We ran r²SCAN on orthorhombic SnS (Pnma, orthorhombic) and found that its theoretical Eg is 1.17 eV. When it is measured, the band gap is 1.07 eV.
We ran HSE on hexagonal K₂Mo₄O₁₃ (P6, hexagonal) and found that its theoretical Eg is 3.54 eV.
When cubic Hf₃TiC₃N (Pm3̄m, cubic) is calculated with r²SCAN, the magnetic moment per atom is 0.00 μB/atom.
When orthorhombic RbLiMo₃O₁₀ (Pmma, orthorhombic) is calculated with r²SCAN, the volume per atom is 14.4 Å3/atom. Measurements on RbLiMo3O10 (Pnma) find a volume of 14.59 Å³/atom (296 K, diffraction).
We ran r²SCAN on monoclinic Ca₂P₂S₆ (P2₁/c, monoclinic) and found that its theoretical EP at the smallest direct gap is 0.23 eV.
When orthorhombic K₂ZnH₄ (Pnma, orthorhombic) is calculated with rev-vdW-DF2, the volume per atom is 16.0 Å3/atom.
When rhombohedral Zn₂GaSbO₆ (R3, rhombohedral) is calculated with r²SCAN, the crystal density is 6.51 g/cc, the E_hull (compound itself excluded from the hull) is 23 meV per atom and the cohesive energy per atom is 4.27 eV per atom.
We ran r²SCAN on tetragonal Ce₃GeO₈ (I4̄2m, tetragonal) and found that its crystal density is 6.58 g/cc, its E_hull (compound itself excluded from the hull) is 54 meV per atom and its cohesive energy per atom is 6.40 eV per atom.
When Bi2Cl (C2/m) is calculated with r2SCAN+D4, the crystal density is 7.32 g/cc, the E_hull (compound itself excluded from the hull) is 42 meV per atom and the total DOS at the Fermi energy is 0.07 per eV per atom.
When cubic NaTl₂ScCl₆ (Fm3̄m, cubic) is calculated with HSE, the theoretical min. direct gap is 5.34 eV.
We ran GGA-PBEsol on TiNiP8 (P-31c) (wavelength: 633, thickness: 10) and found that its b* value is 5, its chroma C* is 5, its solar absorption efficiency of a flat surface is 41 %, its light transmittance τv of a layer of thickness 10 nm under daylight illumination is 20 %, its spectral width of the hyperbolic region is 0.00 eV and its polarization-dependent reflectance difference (633 nm) is 4 points.
When BaGaSbO (Cmcm) is calculated with r²SCAN, the volume per atom is 24.1 Å3/atom.
We ran GGA-PBEsol on SrLaOs2N4 (I4/mmm) and found that its electrical resistivity of a square nanowire 8 nm wide at 300 K is 18.6 micro-ohm cm.
When HgCd2Br6 (C222) is calculated with r2SCAN+rVV10, the heat of formation is -0.80 eV per atom.
When tetragonal Rb₂CdSiTe₄ (I4̄2m, tetragonal) is calculated with r2SCAN+rVV10 (remark: without LO-TO splitting), the top zone-centre optical mode is 342 1/cm.
When rhombohedral PbSnF₆ (R3̄, rhombohedral) is calculated with r²SCAN, the crystal density is 6.77 g/cc and the E_hull (compound itself excluded from the hull) is -34 meV per atom.
When double perovskite Cs₂KScCl₆ is calculated with HSE, the theoretical Eg is 5.70 eV.
When tetragonal InAlSb₂ (P4̄m2, tetragonal) (gap: HSE06, wavelength: 589, thickness: 500) is calculated with r2SCAN+rVV10 with independent particles and HSE06's gap, the electronic contribution to the relative permittivity at the independent-particle level is 11.47.
When B2 TiOs (Pm-3m) is calculated with phonons alone in PBEsol, at 300 K, with spin-orbit coupling, the intrinsic (phonon-limited) resistivity ρe-ph at T = 300 K with spin-orbit coupling (SOC) is 4.64 micro-ohm cm and the electronic mean free path ℓ at T = 300 K with spin–orbit interaction is 50.6 nm.
We ran a symmetry test for piezoelectricity on LiGeBr3 (R-3) and found that its (e31,f²/ε)_max is 0.0 GPa, its dh is 0.0 pC/N, its highest piezoelectric charge constant in shear is 0.0 pC/N and its max. thickness-shear k² is 0.0 %.
When rhombohedral Li₂LaAl₄ (R3̄m, rhombohedral) is calculated with r²SCAN, the magnetic moment per atom is 0.00 μB/atom.
When tetragonal ZrVP (I4/mmm, tetragonal) is calculated with r²SCAN (remark: the magnetic order is undecided), the magnetic moment per atom is 0.00 μB/atom.
We ran r²SCAN on monoclinic LiMgCd₃P₃ (Cm, monoclinic) and found that its effective mass of electrons is 0.12 m₀.
We ran r2SCAN+rVV10 on trigonal SrMg₂N₂ (P3̄m1, trigonal) and found that its electron effective mass for density of states calculations is 1.04 m₀, its m*e along the lightest axis is 0.40 m₀, its largest principal value of the conduction-band effective mass tensor is 0.83 m₀, its splitting between the lowest and next conduction bands at the conduction band minimum is 2.21 eV, its DOS effective mass md* for holes is 3.32 m₀ and its mh* along the lightest direction is 1.27 m₀.